r2SCAN run on Mo3Al2C (space group P4132), (110) surface finished: E_surf = 2.23 J/m2
r2SCAN run on hexagonal YHf3N4 (space group P63/mmc) (remark: +1.48 eV and −0.83 eV on other faces) finished: E_ads(H) − E_ads(N) (r2SCAN) = -0.021 eV
HSE06 run on rhombohedral Mg3Hg12VSe16 (space group R3m) finished: calculated band-gap energy = 0.00 eV
HSE06 run on orthorhombic HgCdPI (space group Pmma) finished: calculated minimum direct band gap = 2.54 eV, calculated band gap in the presence of spin-orbit coupling = 2.35 eV
r2SCAN run on CoNi7Si8 (space group Pm) finished: mean formation energy of a set of vacancies = 1.43 eV
a learned potential, on slabs that it relaxed and DFT didn't run on orthorhombic Mg2TaN3 (space group Cmc21) finished: ⟨γ⟩_Wulff (MLIP-relaxed slabs, not DFT-relaxed) = 1.882 J/m2, relative area of the predominant {hkl} family on the equilibrium crystal shape (ECS), from MLIP-optimized slabs without DFT reoptimization = 36 %, equilibrium morphology flatness from MLFF-optimised slabs without DFT re-optimisation = 1.31, elongation of the Wulff construction from slabs optimized with a machine learning interatomic potential but not with DFT = 1.06, Wulff particle sphericity Ψ (surface slabs relaxed by a machine-learning force field, not DFT) = 0.91
RPBE run on cubic LaPd3Se4 (space group Pm-3n) finished: RPBE-calculated adsorption energy E_ads for OH = -0.33 eV, RPBE-calculated adsorption energy E_ads for OOH = 2.96 eV, OH adsorption energy minus OOH adsorption energy using the RPBE functional = -3.298 eV
r²SCAN+U run on Mg4CdFe3P16O48 (space group P-1) finished: V/N = 12.2 Å³/atom
RPBE run on Bi2Sn4Se7 (space group C2/m), (110) surface finished: E_surf = 0.01 J/m2
HSE06 run on tetragonal CuCd2GaS4 (space group I-42m) finished: calculated band-gap energy = 1.90 eV
r2SCAN run on B2 TiRu (space group Pm-3m) finished: formation enthalpy = -0.84 eV/atom [measured: formation enthalpy -154 kJ/mol (calorimetry)]
r²SCAN+rVV10 run on delafossite AgAlO2 (space group R-3m), (01-12) surface finished: E_surf = 1.22 J/m2
the study of adsorption in BEEF-vdW (on RPBE's structures) run on Co4Pt (space group I4/m), (121) surface finished: standard deviation of the hydrogen adsorption energy over the BEEF-vdW ensemble = 0.08 eV, standard deviation of the nitrogen adsorption energy over the BEEF-vdW ensemble = 0.30 eV, spread of the difference between the H* and N* binding energies across the BEEF-vdW ensemble = 0.24 eV
r²SCAN+rVV10 run on monoclinic HgCdTeSe (space group Cc) finished: V/N = 31.5 Å³/atom
r2SCAN run on CaNbB4 (space group Pbam), rich: B finished: surface energy of the easiest face's energetically favored termination at the upper limit of the B chemical potential = 0.82 J/m2, work function Φ for the most stable facet and termination at the B-rich limit = 2.69 eV
r2SCAN run on KHf2N3 (space group Cmcm), neutral N vacancy finished: total magnetic moment difference (cell with one vacancy minus perfect cell) = 0.00 Bohr magnetons
r²SCAN+rVV10 run on triclinic Ba15CrP48 (space group P1) (remark: the magnetic order is undecided) finished: total magnetic moment per atom = 0.06 μB/atom
r2SCAN run on Ba8IrO2 (space group C2/m) (remark: the magnetic order is undecided) finished: maximum magnetic moment on an individual atom = 0.03 Bohr magnetons, spontaneous magnetization = 0.01 T, absolute DOS spin polarization at EF = 5 %
PBEsol run on orthorhombic NbNiB3 (space group Cmcm) finished: shear modulus of elasticity = 127 GPa, elastic modulus (E) = 332 GPa
r2SCAN run on trigonal holmium oxysulfide (Ho2O2S) (space group P-3m1) finished: D_calc = 8.16 g/cc, energy relative to competing phases = -112 meV per atom [measured: density 8.02 g/cm³ (X-ray)]
r2SCAN run on triclinic Zn4CrSn3P16O48 (space group P1) finished: formation enthalpy = -2.13 eV/atom
r2SCAN run on hexagonal SmPt2Cu3(20-21) surface (space group P6/mmm) finished: E_vac − EF = 3.95 eV
r2SCAN run on orthorhombic CaVO3(121) surface (space group Pnma) finished: E_surf = 1.10 J/m2
the study of doping limits (r²SCAN, against HSE06's band edges) run on monoclinic lithium metatitanate (Li2TiO3) (space group C2/c) finished: n-type Fermi-level pinning position below the conduction band edge = -0.21 eV
r2SCAN run on B2 VTc(110) surface finished: E_surf = 3.22 J/m2
HSE06 run on monoclinic MoTe2O7 (space group P21/c) finished: formation enthalpy = -1.32 eV/atom
r²SCAN+rVV10 run on monoclinic Li2ZnSnS4 (space group Pc) finished: K0 = 44 GPa
HSE06 run on ZnInSiAs3 (space group Cm) finished: calculated minimum direct band gap = 0.73 eV, calculated band gap in the presence of spin-orbit coupling = 0.69 eV
r2SCAN run on TlAlSe2 (space group I4/mcm), (110) surface (remark: may be polar) finished: E_surf = 0.61 J/m2
the study of adsorption in HSE06 (starting from r²SCAN+rVV10's structures) run on orthorhombic Ag2PbTe3(001) surface (space group Immm) finished: energy of adsorption of CO from the Heyd–Scuseria–Ernzerhof (HSE06) functional = -0.04 eV
r²SCAN+rVV10 run on tetragonal Zr3Al2 (space group P42/mnm) finished: formation enthalpy = -0.44 eV/atom [measured: formation enthalpy -245 kJ/mol (tetragonal Al2Zr3 type (tP20), 298 K, solution calorimetry in liquid Al)]
HSE06 run on rhombohedral Ba2PbB6O12 (space group R-3c) finished: calculated band-gap energy = 5.43 eV